DFT results

LaCuP (space group P63/mmc) by HSE06 (remark: doubtful: the average over energy may be far from the value at the Fermi level itself, and can even change the other way) → near-Fermi-level density of states (DOS, window half-width ≈ 0.2 eV) 0.617 states/eV per atom
tetragonal LaAg$_{4}$Zn$_{2}$ (space group I4/mmm) by r2SCAN → phonon resistivity ρ$_{ph}$ perpendicular to c at T = 300 K 26.70 micro-ohm cm, phonon-limited resistivity along the c axis at 300 K 20.40 micro-ohm cm, electron-phonon mass enhancement parameter λ 0.528, mean free path of electrons at 300 K 5.897 nm
cubic Li$_{2}$CuP (space group F$\bar{4}$3m) by r2SCAN+D4 → electron effective mass m* 0.59 mₑ
β-silicon nitride, shear strain of +1.12% between the [0001] and [11$\bar{2}$0] directions by r2SCAN+D4 → strain energy E$_{s}$ 0.451 meV atom⁻¹, shear stress τ 1.223 GPa
rhombohedral Hg$_{7}$S$_{6}$Se (space group R3m) by PET-OMAD-S+D3(BJ) (machine-learned potential) → mean atomic volume 25.0 A^3/atom
CaB2SiO6 (space group R-3), +1% biaxial strain in the (11-20) plane by RS-DDH → theoretical minimum vertical band gap 9.508 eV
monoclinic BaSnHgO$_{2}$Cl$_{2}$ (space group Cm) by HSE06 → theoretical VBM–CBM gap 3.38 eV
monoclinic ordered AsSbSe₀.₅S₀.₅Te₂ (space group P2/m, no. 10) by rVV10 → formation energy per atom -0.12 eV/atom
trigonal Ga$_{4}$Te$_{3}$Se (space group P3m1) by optPBE-vdW → lowest zone-center optical phonon frequency (negative if imaginary) 13.19 cm-1
tetragonal Ti$_{2}$Pt$_{2}$SnSi (space group P$\bar{4}$m2) by PET-OMAD-S (machine-learned potential) → mean atomic volume 18.0 A^3/atom
Rb4SSe (space group P4/mmm) by PET-MAD-S 1.6+D3(BJ) (machine-learned potential) → lowest zone-center optical phonon frequency (negative if imaginary) 53.78 cm-1
trigonal Hf$_{3}$TiP$_{4}$ (space group P3m1), pressurized to 5 GPa by PBEsol (remark: without LO-TO splitting) → maximum zone-center phonon frequency (no LO-TO splitting) 423 cm-1
monoclinic In$_{4}$NSbPAs (space group Cm), [010] axis strained by +1.5%, remaining dimensions unchanged by rSCAN → theoretical VBM–CBM gap 0.00 eV
cubic Mg$_{4}$SSe$_{3}$ (space group Pm$\bar{3}$m), -0.8% [110] uniaxial strain by PBEsol (remark: without LO-TO splitting) → maximum zone-center phonon frequency (no LO-TO splitting) 248 cm-1
BeHgZnTe3 (space group Imm2) by HSE06 → lowest zone-center optical phonon frequency (negative if imaginary) 32.73 cm-1
rhombohedral BaAuZn$_{2}$ (space group R3m) by r2SCAN → phonon resistivity ρ$_{ph}$ perpendicular to c at T = 300 K 24.29 micro-ohm cm, phonon-limited resistivity along the c axis at 300 K 108.3 micro-ohm cm, electron-phonon mass enhancement parameter λ 0.669, mean free path of electrons at 300 K 4.960 nm
BaAg2S2 (space group I41/amd) by PET-OMat-S (machine-learned potential) → lowest zone-center optical phonon frequency (negative if imaginary) 23.22 cm-1
tetragonal TiMoWAl (space group P4mm) by WC → near-Fermi-level density of states (DOS, window half-width ≈ 0.2 eV) 0.580 states/eV per atom, ⟨v$_{F}$⟩ 2.855 10⁵ m/s
tetragonal BaCuSn$_{3}$ (space group I4mm), biaxial ε$_{∥}$ = -1%, (100) plane by optB88-vdW → mean atomic volume 27.8 A^3/atom
orthorhombic Nb$_{2}$Ga$_{5}$Pd (space group C222) by r2SCAN → formation energy per atom -0.35 eV/atom
Ag2HgGeTe4 (space group I-42m) by PET-OMat-S (machine-learned potential) → K$_{0}$ 37 GPa
PdTeO3 (space group P21/m), -0.5% biaxial strain in the (001) plane by evGW0@r2SCAN → theoretical minimum vertical band gap 2.264 eV
hexagonal-diamond Ge (space group P63/mmc), -1% uniaxial strain along [1-100] by r2SCAN → mean atomic volume 22.7 A^3/atom; vs experimental value: unstrained Ge (Fd-3m): volume = 22.64 Å³/atom (298 K, diffraction)
tetragonal lithium thioindate (space group I4/mcm) by PET-OMAD-S (machine-learned potential) (remark: without LO-TO splitting) → maximum zone-center phonon frequency (no LO-TO splitting) 354 cm-1; vs experimental value: LiInS2 (Pna21): highest zone-centre phonon = 400 cm⁻¹ (at room temperature, by infrared reflectivity, on a single crystal)